Computed values

r²SCAN+rVV10 run on GaTeSe2 [P1] finished: mean atomic volume = 29.8 Å³ per atom
r²SCAN run on Cs₂CaPuO₆ [Fm3̄m, no. 225] finished: mean atomic volume = 17.2 Å³ per atom
r²SCAN run on Zr₃VCo₈ [R3m, no. 160] finished: mean atomic volume = 13.5 Å³ per atom
r²SCAN run on VOs [Pm3̄m, no. 221] finished: mean atomic volume = 13.6 Å³ per atom
r²SCAN+U run on CsBa₂Co₂F₁₁ [I4̄m2, no. 119] finished: mean atomic volume = 17.1 Å³ per atom
r²SCAN run on Rb2HAsO4·2H2O [P21/c] finished: mean atomic volume = 13.1 Å³ per atom [lab value: volume = 12.97 Å³/atom (100 K, diffraction)]
r²SCAN run on MnPd₁₄Pt [Amm2, no. 38] finished: mean atomic volume = 15.0 Å³ per atom
r²SCAN run on LiNbO₃ [Amm2, no. 38] finished: mean atomic volume = 12.0 Å³ per atom [lab value: LiNbO3 (R3c): volume = 10.63 Å³/atom (293 K, diffraction)]
r²SCAN run on Ta14NbSn [Cmmm] finished: mean atomic volume = 18.2 Å³ per atom
r²SCAN+rVV10 run on HfNbTe₄ [P2/m, no. 10] finished: mean atomic volume = 28.7 Å³ per atom
r²SCAN run on CuCdF5 [P-1] finished: mean atomic volume = 13.1 Å³ per atom
r²SCAN run on KC₄N₃ [P1̄, no. 2] finished: mean atomic volume = 17.9 Å³ per atom
r²SCAN run on CsCu₄S₃ [P4/mmm, no. 123] finished: mean atomic volume = 18.9 Å³ per atom
r²SCAN run on Fr2Hg2F7 [C2/m] finished: mean atomic volume = 20.7 Å³ per atom
r²SCAN run on NbSn5 [Pmma] finished: mean atomic volume = 24.8 Å³ per atom
r²SCAN+rVV10 run on C₁₆H₁₁AgF₂N₃O₂P [P1̄, no. 2] finished: mean atomic volume = 11.1 Å³ per atom
r²SCAN+rVV10 run on KAuS [Cmcm, no. 63] finished: mean atomic volume = 26.3 Å³ per atom [lab value: volume = 26.89 Å³/atom (diffraction)]
r²SCAN run on Ca₆N₃I₂Br [P3̄m1, no. 164] finished: mean atomic volume = 22.0 Å³ per atom
r²SCAN+rVV10 run on BaSr2In2As4 [C2/m] finished: mean atomic volume = 29.0 Å³ per atom
r²SCAN run on Hf₃ZrSb₂P₂ [P3m1, no. 156] finished: mean atomic volume = 20.7 Å³ per atom
r²SCAN run on Nb6PtC4 [Cmcm] finished: mean atomic volume = 13.2 Å³ per atom
r²SCAN run on CuBSe2 [Pna21] finished: mean atomic volume = 16.9 Å³ per atom
r²SCAN+rVV10 run on Sr₃PbTe₄ [P4/mmm, no. 123] finished: mean atomic volume = 36.4 Å³ per atom
r²SCAN run on Cu₅Zn₄ [I4/mmm, no. 139] finished: mean atomic volume = 12.3 Å³ per atom
r²SCAN+rVV10 run on Tl₃Nd₂PmSe₆ [C2/m, no. 12] finished: mean atomic volume = 30.2 Å³ per atom
r²SCAN+U run on Li₂FeF₆ [P4₂/mnm, no. 136] finished: mean atomic volume = 10.4 Å³ per atom
r²SCAN run on La₈Sn₅Sb [I4̄, no. 82] finished: mean atomic volume = 33.9 Å³ per atom
r²SCAN+rVV10 run on RbPaI₂Br₈ [P1̄, no. 2] finished: mean atomic volume = 37.3 Å³ per atom
r²SCAN run on Sc₂Ga₃Al [Fmmm, no. 69] finished: mean atomic volume = 17.6 Å³ per atom
r²SCAN run on Y₆AgSe₅ [C2/m, no. 12] finished: mean atomic volume = 24.4 Å³ per atom
r²SCAN run on CsLaCuO3 [C2/m] finished: mean atomic volume = 17.4 Å³ per atom
r²SCAN run on DyPt₄In₄ [P6₃/mmc, no. 194] finished: mean atomic volume = 20.1 Å³ per atom